At the DFT-PBEsol level, tetragonal SnY$_{2}$CaC [P4/mmm, No. 123] shows a theoretical band gap of 0.00 eV.

According to DD-RSH-CAM, tetragonal Zr$_{2}$GeTiO$_{8}$ [I$\bar{4}$, No. 82] (fixed Zr$_{2}$GeSiO$_{8}$ cell) has a theoretical band gap of 6.39 eV.

According to DD-RSH-CAM, monoclinic SOI$_{2}$ [P2$_{1}$/m, No. 11] (fixed SOBr$_{2}$ cell) has a theoretical band gap of 1.62 eV.

According to DFT-HSE06, trigonal Pb$_{7}$Ge$_{4}$Si [P3m1, No. 156] (fixed Sn$_{7}$Ge$_{4}$Si cell) has a theoretical band gap of 0.00 eV.

According to MN12-SX, 1T-HfS$_{2}$ [P$\bar{3}$m1, No. 164] (4 GPa) has a theoretical band gap of 1.54 eV. Measurements on HfS2 (1T, CdI2-type, P-3m1) at ambient pressure find a band gap of 1.99 eV (300 K, optical absorption).

At the DFT-PBEsol level, MoZn6 [Fm-3m] shows a theoretical band gap of 0.00 eV.

At the PBE0 level, orthorhombic Ba$_{2}$GeO$_{4}$ [Ama2, No. 40] (fixed Sr$_{2}$GeO$_{4}$ cell) shows a theoretical band gap of 6.38 eV.

At the DFT-HSE06 level, orthorhombic NbO$_{2}$F [Imma, No. 74] shows a theoretical band gap of 3.43 eV. When NbO2F (ReO3 type, Pm-3m) is measured, the optical gap is 3.1 eV (diffuse reflectance).

At the sX-LDA level, trigonal Sn$_{2}$ZrS$_{3}$Se$_{3}$ [P3m1, No. 156] shows a theoretical band gap of 1.02 eV.

According to PBE0-1/3, Cd2OSe [Pnma] (on the lattice of Cd2OS) has a theoretical band gap of 1.64 eV.

At the RS-DDH level, monoclinic In$_{4}$Se$_{3}$S$_{3}$ [Cm, No. 8] shows a theoretical band gap of 1.61 eV.

At the optPBE-vdW level, trigonal InSCl [P3m1, No. 156] shows a theoretical band gap of 1.74 eV.

At the GW (G0W0@PBEsol) level, orthorhombic AsOF [Pna2$_{1}$, No. 33] shows a theoretical band gap of 6.50 eV.

According to DFT-HSE06, orthorhombic Ag$_{4}$CaP$_{2}$ [Cmmm, No. 65] (2.5 GPa) has a theoretical band gap of 0.00 eV.

According to DFT (LDA), BiTeS [C2/m] (+1.2% uniaxial strain along [010]) has a theoretical band gap of 0.00 eV.

At the HISS+SOC level, rhombohedral Al$_{5}$P$_{3}$Sb$_{2}$ [R3m, No. 160] shows a theoretical band gap of 0.74 eV.